Simulation summary

Calculations on the (11-20) surface of Rb2YScS4 (P-3m1) (3.9 Å film) with r²SCAN yield a surface energy of 0.42 J m-2. With PET-OMAD-S (machine-learned potential), we obtain for Be2Hf (P6/mmm) an E_f of -0.16 eV/atom. With GGA-PBEsol, we obtain for rhombohedral Ge3Si6C (#160) a lowest optical-branch frequency at the BZ center (negative for an imaginary mode) of 60.73 cm⁻¹. With HSE, we obtain for the (10-10) surface of La3Pt2NiSn3 (P-62m) (19.7 Å film) a calculated band gap of 0.00 eV. With DFT-LDA, we obtain for monoclinic Zr5Ta3C4 (#8) (remark: doubtful: it includes the strain energy of another functional's geometry) an enthalpy of mixing ΔH_mix from the P-3m1 end members Ta2C and Zr2C of 28.73 meV atom⁻¹. With r²SCAN, we obtain for a (11-20)-oriented rhombohedral Sc2SiS surface (#166) (slab thickness = 3.7 Å) a calculated band gap of 0.46 eV. With r²SCAN, we obtain for In substituting for Mg (site 2 of 4) in Mg7ZnO8 (R-3m) (4.76% In) a cell parameter a of 3.004 Å, a c lattice constant of 58.83 Å, a ⟨d⟩ from the doped site to its 6 NNs of 2.263 Å and a relative change in volume per atom of 3.029 %. With HSE, we obtain for a neutral vacancy on the palladium sublattice (V(Pd)) (site 3 of 5) in tetragonal CrPd14Te (#123) (cell size N_atoms = 32) (remark: doubtful) a cell spin magnetic moment of 3.823 μ_B. With GGA-PBEsol, we obtain for the (110) surface of VCrFe2 (F-43m) (8.0 Å film) a mean NN distance of 2.364 Å, a geometric slab thickness excluding atomic radii of 5.984 Å and a minimum interatomic distance of 2.319 Å. With r²SCAN, we obtain for a (110)-oriented tetragonal Mn2Al surface (#139) (slab thickness = 9.7 Å) a near-Fermi-level density of states (DOS, window half-width ≈ 0.2 eV) of 0.821 states/eV per atom. Calculations on orthorhombic iron vanadate (#74) with DFT-LDA yield a largest single-site spin moment (m_max) of 3.168 μ_B. In experiments on FeVO4 (P-1), the ordered moment is 4.51 μB (for Fe, the largest of three sites, along the ellipse's major axis, at 2 K, by neutron diffraction). Calculations on a neutral vacancy on the yttrium sublattice (V(Y)) (16-fold site) in monoclinic YRh2Pt (#12) (cell size N_atoms = 36) with GGA-PBEsol yield a near-Fermi-level density of states (DOS, window half-width ≈ 0.4 eV) of 0.824 states/eV per atom. With HSE, we obtain for a (11-20)-oriented rhombohedral Ge4S2SeTe surface (#160) (slab thickness = 9.8 Å) an ionization potential of 5.15 eV. Calculations on a neutral vacancy on the oxygen sublattice (V(O)) in orthorhombic LiTiNO (#59) (cell size N_atoms = 32) with r²SCAN yield a mean outward relaxation of the nearest neighbours around the defect of 0.140 Å and a largest atomic shift in the host crystal of 0.166 Å. With MACE-MPA-0 (machine-learned potential), we obtain for tetragonal Ti8Ni2CuAg (#139) an aggregate shear-wave velocity VS of 2.881 km/s and a Debye temperature derived from elastic moduli of 385.5 K. With r²SCAN, we obtain for a neutral vacancy on the cadmium sublattice (V(Cd)) (next to 2 F and 4 O) in monoclinic Cd5B3O9F (#8) (cell size N_atoms = 36) a mean outward relaxation of the nearest neighbours around the defect of 0.233 Å and a largest atomic shift in the host crystal of 0.364 Å. With HSE, we obtain for rhombohedral Sr2CuO2Br (#166) a calculated band gap of 4.11 eV. Calculations on a (11-20)-oriented hexagonal Sc4GaC2Sb surface (#187) (slab thickness = 8.3 Å) with r²SCAN yield a mean NN distance of 2.322 Å, a geometric slab thickness excluding atomic radii of 6.641 Å and a minimum interatomic distance of 2.124 Å. Calculations on a neutral vacancy on the silicon sublattice (V(Si)) (4-fold site) in tetragonal Sr2Pt4NiSi3 (#115) (30-atom cell, chemical potentials of the pure elements) with r²SCAN yield a formation enthalpy of 1.63 eV. Calculations on TiTa2Te4 (C2/m) with GGA-PBEsol yield a calculated band gap of 0.00 eV. Calculations on a (101)-oriented rutile molybdenum dioxide surface (#136) (slab thickness = 10.4 Å) with PET-OMat-S (machine-learned potential) yield a surface energy of 1.39 J m-2. With DFT-LDA, we obtain for orthorhombic Ag14SnGe (#38) a near-Fermi-level density of states (DOS, window half-width ≈ 0.4 eV) of 0.289 states/eV per atom. Calculations on rhombohedral TiTaZnC (#160) with DFT-LDA yield a near-Fermi-level density of states (DOS, window half-width ≈ 0.2 eV) of 0.680 states/eV per atom and an average vF of 3.027 10⁵ m/s. With r²SCAN, we obtain for trigonal Si5C3 (#156) a cell volume per atom of 12.2 Å^3/atom. Calculations on monoclinic Sr2Ni4GaGe (#11) with BEEF-vdW yield a near-Fermi-level density of states (DOS, window half-width ≈ 0.4 eV) of 0.493 states/eV per atom. With HSE06+D3, we obtain for an isolated sheet of monoclinic Ca2PbBr6 (#12) (2-layer slab) a cleaving energy of 0.13 J m-2. Calculations on SrCuInSe3 (Cmcm) with r²SCAN yield an E_f of -1.07 eV/atom. Calculations on Cd3HgTe4 (P3m1) with HSE yield a cell volume per atom of 35.4 Å^3/atom. With GGA-PBEsol, we obtain for orthorhombic MoWGa4Sb2O16 (#71) an E_f of -1.81 eV/atom. Calculations on a neutral hafnium antisite on the gold site (Hf(Au)) in tetragonal HfPd2Au (#123) (32-atom cell, chemical potentials of the pure elements) with HSE (remark: doubtful: it includes the strain energy of another functional's geometry) yield a formation enthalpy of 0.69 eV. Calculations on a (11-20)-oriented trigonal RhCu3Al6 surface (#156) (slab thickness = 6.2 Å) with r²SCAN yield a WF of 4.66 eV. Calculations on the (10-10) surface of Ti2TaRu6Al3 (P-3m1) (7.4 Å film) with vdW-DF2 yield a near-Fermi-level density of states (DOS, window half-width ≈ 0.2 eV) of 0.750 states/eV per atom.